Compound	Space group	System	Method	Average volume per atom [Å3/atom]	experimental value
MgSi2Y3	P4/mmm, No. 123	-	PET-OMAD-S (machine-learned potential)	23	-
half-Heusler CoMnTe	-	-3% uniaxial strain along [111]	PBEsol	16	-
Cu2Ga2MgTi	P-3m1, No. 164	-	r2SCAN	15	-
CsScSe2	R3m, No. 160	-	r2SCAN	29	-
CGaSc2Zr	P4/mmm, No. 123	-	BEEF-vdW	18	-
ZnCuP2O7	P1	-	SevenNet-l3i5 (machine-learned potential)	12	-
Bi2Se2Te	Immm	-	r2SCAN	35	Bi2Se2Te (R-3m): volume = 29.43 Å³/atom (diffraction)
F6PdSr	R-3m, No. 166	-	rev-vdW-DF2	14	-
3R-S2W	-	at 3 GPa	MACE-MPA-0+D3(BJ) (machine-learned potential)	17	S2W (R3m) at ambient pressure: volume = 17.74 Å³/atom (diffraction)
spinel CdIn2O4	-	-	LDA	14	volume = 13.75 Å³/atom (diffraction)
Ga3LaSc2	P4/mmm, No. 123	-0.8% biaxial strain in the (001) plane	HISS	21	-
ScNi4Cd	F-43m	-	WC	13	-